How well do first-principles methods describe SrAl2Si2O8 (C2/c)?

### Bulk modulus
| source | value | notes |
|---|---|---|
| experiment | 84 GPa | monoclinic feldspar, single crystal, single-crystal XRD in diamond-anvil cell |
| r²SCAN+rVV10 | 92 GPa | calculated |
| r2SCAN meta-GGA | 91 GPa | calculated |

### Density
| source | value | notes |
|---|---|---|
| experiment | 3.08 g/cm³ | monocelsian |
| r²SCAN+rVV10 | 3.1 g/cm³ | calculated |
| r2SCAN meta-GGA | 3.07 g/cm³ | calculated |